First-principles data

crystal, space group, case, functional, remark, theoretical E_g [eV], experiment
Au2SnSb, R-3m, -, DFT-LDA, -, 0.00, -
Ga4P2AsSb, P3m1, +1.5% biaxial strain in the (0001) plane, r2SCANh, -, 0.30, -
orthorhombic Hf1 Mo1 O8 Ti1 Zr1, P222, -0.8% [010] uniaxial strain, r2SCAN+D3(BJ), -, 0.63, -
triclinic Bi1 Cl4 Te2, P-1, -, r2SCAN+D3(BJ), -, 1.30, -
monoclinic C26H12Cl4GaSe14, P2_1/m, -, HSE06+D3(BJ), -, 0.00, -
rhombohedral Ge6 Te8 Ti1, R-3, -, MVS, -, 0.72, -
monoclinic Ge4 Se3 Te1, Pm, -1.6% [010] uniaxial strain, DD-r2SCANH, -, 0.98, -
triclinic C22H15I2O6P, P1, -, DD-RSH-CAM, -, 5.19, -
triclinic C8H6N2O2Te4, P-1, -3% equibiaxial strain in (010), HSE06+D3(BJ), -, 0.00, -
triclinic C10H2CuF12O4, P-1, at p = 4 GPa, DFT-LDA, -, 0.74, -
orthorhombic B3 In1 N4, Amm2, -, B1WC, -, 1.89, -
Hf2MoGe2, P4/mbm, -, PBEsol+DMFT, -, 0.00, -
orthorhombic Hf1 O4 Pt1, Cmmm, -, QSGW, -, 2.94, -
orthorhombic Ge1 Ir2 Si3 Ti4, Imma, -, HSE12+SOC, -, 0.00, -
orthorhombic SiSe2, Ibam, +1.5% equibiaxial strain in (001), HSE06@PBE, -, 2.70, unstrained SiSe2 (phase not stated): band gap = 2.4 eV
trigonal Mo1 Se3 Te3 Ti2, P3m1, -, r2SCAN+rVV10, -, 0.00, -
SbH3, Ama2, -, HSE06+D3(BJ), -, 2.98, -
Ni7CuN2, P4/mmm, on the lattice of Mn7CuN2, LAK, -, 0.00, -
tetradymite-type Bi2Se2Te, -, "+4.5% biaxial strain parallel to (11-20), zero out-of-plane strain", HSE06+D3, -, 1.29, "unstrained Bi2Se2Te (alloy, R-3m): band gap = 0.25 eV (ARPES at 10-80 K)"
tetragonal In8 P7 Sb1, P-4m2, in the unit cell of In8As7Sb, evGW0@r2SCAN, -, 0.40, -
triclinic C14H10N4O4, P-1, -, HISS, -, 4.91, -
MgCd2Te3, C2, +1.5% shear strain between [100] and [010], hybrid DFT (HSE06), -, 1.49, -
orthorhombic Au1 Sn1 Sr2, Amm2, -, hybrid DFT (HSE06), -, 0.00, -
VSe, P63/mmc, -, PBEsol+SOC, not the ground state, 0.00, -